monoclinic Ca2VO3 (calcium vanadium oxide) in C2/m by DFT-r2SCAN -> magnetic moment per atom 0.00 Bohr magnetons per atom
ZrGeO4 in I41/a, +3% biaxial strain in the (001) plane by DFT-r2SCAN -> volume per atom 10.8 A^3/atom; vs experiment: unstrained ZrGeO4 (I41/a): volume 10.41 Å³/atom (diffraction)
monoclinic Au4AgIn intermetallic in C2/m, uniaxially strained by -1.6% along [001] by DFT-PBEsol -> average DOS within approximately ±0.2 eV of the Fermi level 0.303 states/eV per atom, total energy per atom referenced to zero strain 0.481 meV per atom, σ_uniaxial (tensile > 0) -0.795 GPa
tetragonal ZrAuAl2 intermetallic in P4/mmm by EAM (force field) (remark: doubtful: it relaxed to a cell whose proportions differ from the given one's by over 8%; without LO-TO splitting) -> ω_max(Γ) 234 cm^-1
rhombohedral FrKCl2 (francium potassium chloride) in R-3m by PET-MAD-S 1.6 (machine-learned potential) (remark: without LO-TO splitting) -> ω_max(Γ) 129 cm^-1
B2 AuMg in Pm-3m by DFT-PBEsol -> volume per atom 17.3 A^3/atom; vs experiment: volume 17.31 Å³/atom (diffraction)
tetragonal VPd2Cu intermetallic in P4/mmm by vdW-DF-C09 -> formation energy -0.19 eV/atom
rhombohedral Ba2LaNbO6 (barium lanthanum niobium oxide) in R-3 by WC -> formation energy -3.22 eV/atom
monoclinic Pt2AgAu intermetallic in P2/m by EAM (force field) -> minimum optical phonon frequency ω_min at the Γ point (imaginary modes negative) 57.54 cm^-1
rhombohedral Ca2Pd3Ga intermetallic in R-3m by DFT-r2SCAN -> formation energy -0.81 eV/atom
tetragonal Ta2Ni4Al3Ga3 intermetallic in I4/mmm, at the lattice parameters of V2Ni4Al3Ga3 by BEEF-vdW -> average DOS within approximately ±0.4 eV of the Fermi level 0.423 states/eV per atom
tetragonal Fe3CoNi2 intermetallic in P4/mmm by MACE-MPA-0 (machine-learned potential) -> formation energy -0.01 eV/atom
orthorhombic VPd5 intermetallic in Cmmm by SevenNet-l3i5 (machine-learned potential) -> formation energy -0.19 eV/atom
Li4SrSb2 in R-3m, +3% shear strain between [1-100] and [0001] by B1WC -> total energy per atom referenced to zero strain 1.311 meV per atom, shearing stress (τ) 0.616 GPa
tetragonal Mn2GaSi (manganese gallium silicide) in P4/mmm by DFT-PBEsol -> formation energy -0.25 eV/atom
tetragonal TiCu4 intermetallic in I4/m by DFT-HSE06 -> average DOS within approximately ±0.2 eV of the Fermi level 0.352 states/eV per atom
rhombohedral KLi2Sb (potassium lithium antimonide) in R-3m by mBEEF -> average electron effective mass 0.28 m_e
hexagonal BaPtZn intermetallic in P-6m2 by BLYP (remark: without LO-TO splitting) -> ω_max(Γ) 160 cm^-1
SnPbAuI7 in P1 by r2SCAN-L -> theoretical lowest direct bandgap 0.913 eV
tetragonal SrMnCoP2 (strontium manganese cobalt phosphide) in I-4m2 by DFT-PBEsol -> bulk modulus B_0 96 GPa
ScAgCuIn in F-43m by PET-OMat-S (machine-learned potential) (remark: without LO-TO splitting) -> ω_max(Γ) 200 cm^-1
MgZr3Ir2NiAl2 in Amm2 by AM05 -> average DOS within approximately ±0.2 eV of the Fermi level 0.624 states/eV per atom
trigonal Zn3Hg3Se5Te in P3m1 by DFT-PBEsol -> VRH shear modulus G 18.18 GPa, E_VRH 49.00 GPa, stiffness matrix element C11 78.22 GPa, stiffness matrix element C12 38.47 GPa, stiffness matrix element C13 38.23 GPa, stiffness matrix element C33 97.60 GPa
hexagonal Ti2Te (titanium telluride) in P6_3/mmc by DFT (LDA) -> volume per atom 19.2 A^3/atom
orthorhombic MgZn2Te3 (magnesium zinc telluride) in Imm2 by r2SCAN+D3(BJ)-ATM -> theoretical lowest direct bandgap 2.182 eV
ScTiSi in P4/nmm by DFT-r2SCAN -> D_calc 3.692 g/cm^3, average distance from each atom to its closest neighbor 2.728 Å, lattice parameter along the a axis 3.883 Å, length of lattice vector c 7.211 Å, mean Sc-site bond distance (CN = 5) 2.829 Å
trigonal Cs3HF2 in P-3m1 by DFT-HSE06 -> theoretical energy band gap 4.22 eV
CsCl-type CaPd in Pm-3m by BLYP -> volume per atom 23.2 A^3/atom
trigonal ZrPt2SSe5 in P3m1, uniaxially strained by +1.5% along [0001] by HSE06+D3(BJ) -> theoretical energy band gap 0.00 eV
In4N2PAs in I-4, +1.5% biaxial strain in the (001) plane by optB88-vdW -> theoretical energy band gap 0.00 eV
L10 FePt in P4/mmm, at 6 GPa by DFT-r2SCAN -> volume per atom 13.6 A^3/atom; vs experiment: FePt (P4/mmm) at ambient pressure: volume 13.80 Å³/atom (diffraction)
tetragonal CuAgZnSnS4 in I-4 by SevenNet-l3i5 (machine-learned potential) -> Γ-point frequency of the computational cell's topmost phonon branch 304.6 cm^-1, mixing energy relative to Cu2ZnSnS4 and Ag2ZnSnS4 in the I-4 structure 12.55 meV per atom